DFT-PBEsol gives HfTa3P4 (space group Pm-3m) a computed band gap of 0.00 eV.

DD-RSH-CAM gives SbVO4 (space group I41/amd) a computed band gap of 2.94 eV.

LAK gives CsCl-type ruthenium aluminide (+1.5% shear deformation between [001] and [110]) a computed band gap of 0.00 eV. Experimentally, unstrained RuAl (Pm-3m) has a band gap of 0 eV (metallic, no gap).

DD-RSH-CAM gives Ca6SSe5 (space group C2/m) a computed band gap of 3.76 eV.

DFT-r2SCAN gives InAl2P2Sb (space group Cm) a computed band gap of 1.36 eV.

rVV10 gives Sn3S4Se2 (space group C2/m) a computed band gap of 0.56 eV.

HSE12s predicts that GeNb3C3Sn (space group Pmm2) (+1% (001) biaxial strain) has a computed band gap of 0.00 eV.

DFT-HSE06 gives ZrAu2In (space group Pmmm) a computed band gap of 0.00 eV.

rMGGAC predicts that Ba4Zr3PbO12 (space group Im-3m) ([111] axis strained uniaxially by +1.6%) has a computed band gap of 3.36 eV.

TASK gives Cs3Cd2Cl7 (space group I4/mmm) a computed band gap of 4.11 eV. Experimentally, Cs3Cd2Cl7 (Ruddlesden-Popper n=2, I4/mmm) has an optical gap of 4.7 eV (nanostructure, diffuse reflectance UV-vis).

DFT-HSE06 predicts that hcp silver ((11-20) in-plane biaxial strain of +2%, no out-of-plane cell relaxation) has a computed band gap of 0.00 eV. In experiments on unstrained Ag (phase not stated), the band gap is 0 eV (a metal, no gap).

DFT (LDA) gives ordered Ge0.25Si0.75 (space group P-4m2) (-1.5% (001) biaxial strain) a computed band gap of 0.18 eV.